Compound	Space group	Method	Remark	Result	observed
Li2PbO2	Fdd2	GGA-PBE	-	V/N 13.4 Å³/atom	-
CoMnF4	R-3m	PBEsol, harmonic	-	lowest Γ-point optical phonon frequency (PBEsol, negative if imaginary) 129 cm⁻¹; PBEsol maximum zone-center phonon frequency without the nonanalytic term 358 cm⁻¹; PBEsol frequency of the softest cell-doubling mode (negative values denote imaginary modes) -53 cm⁻¹; PBEsol frequency of the most unstable phonon mode (negative, or 0 if no mode is unstable) -53 cm⁻¹; ω$_{max}$ (PBEsol phonons) 430 cm⁻¹	-
InGa$_2$AsTe$_3$	No. 8	r²SCAN+rVV10	-	magnetization M 0.00 Bohr magnetons per atom	-
MgHfNi$_2$Bi$_2$	No. 115	r²SCAN+rVV10	-	magnetization M 0.00 Bohr magnetons per atom	-
Na$_2$TeO$_4$	No. 13	r²SCAN	-	V/N 14.9 Å³/atom	Na2TeO4 (Pbcn): volume = 13.22 Å³/atom (diffraction)
ThBeSiC$_2$	No. 156	vdW-DF-cx	-	V/N 11.7 Å³/atom	-
CaSnP$_2$	No. 122	r²SCAN	-	V/N 27.0 Å³/atom	-
Mg$_2$PbXe	No. 166	r²SCAN	-	density ρ 3.59 g/cm³; energy above the convex hull of competing phases 315 meV per atom; E$_{coh}$ 1.39 eV/atom	-
L12 HfAl$_3$	-	r²SCAN	-	density ρ 6.43 g/cm³; energy above the convex hull of competing phases 30 meV per atom; E$_{coh}$ 4.69 eV/atom; density of states at the Fermi energy 0.41 per eV per atom	HfAl3 (I4/mmm): density = 6.31 g/cm³ (X-ray)
CuAuCl$_4$	No. 15	optB86b-vdW	-	calculated VBM–CBM gap 0.15 eV	-
C15 HfZn$_2$	-	GGA-PBE	-	V/N 16.5 Å³/atom	volume = 16.34 Å³/atom (diffraction)
Hg2Mo3Te3	Cmcm	r²SCAN+rVV10	-	density ρ 8.60 g/cm³; E$_{coh}$ 3.56 eV/atom; density of states at the Fermi energy 0.223 per eV per atom	-
CuAl(SO$_4$)$_2$	No. 12	r²SCAN	-	static relative permittivity 5.6	-
CaFe$_2$Al$_2$	No. 139	r²SCAN	-	largest atom-resolved magnetic moment 2.47 μB; μ$_{0M}$ 0.00 T; absolute spin polarisation at the Fermi level 0.0 %; lowest energy among non-FM spin configurations, referenced to FM -99.7 meV per magnetic atom	-
Na$_2$GeO$_3$	No. 36	r²SCAN	without LO-TO splitting	highest Γ-point phonon frequency 802 cm⁻¹	-
BaThF$_6$	No. 187	r²SCAN	-	magnetization M 0.00 Bohr magnetons per atom	-
ordered Hf$_{0.5}$Zr$_{0.5}$Se$_2$S	No. 6	DD-r²SCANH with spin-orbit coupling	-	calculated VBM–CBM gap 1.17 eV	-
Li$_2$TbO$_2$	No. 139	derived from VASP (r²SCAN) and from harmonic phonons (PBEsol)	-	C$_V$ per unit volume at 298 K from PBEsol harmonic phonons 3.21 MJ/(m³·K)	-
BaPb$_2$I$_6$	No. 162	HSE06	-	calculated direct band gap 3.50 eV	-
Sr3Zn3As4	I-43d	r²SCAN+rVV10	-	formation enthalpy -0.79 eV/atom	-
LuBi2O4Cl	P4/mmm	r²SCAN	-	magnetization M 0.00 Bohr magnetons per atom	-
Ta2V3Ga	Cm	r²SCAN	-	formation enthalpy -0.21 eV/atom	-
Li$_8$GeO$_6$	No. 5	HSE06	-	V/N 9.0 Å³/atom	Li8GeO6 (P63cm): volume = 9.37 Å³/atom (diffraction)
AgTaO$_3$	No. 2	r²SCAN	-	energy above the convex hull of competing phases 47 meV per atom	-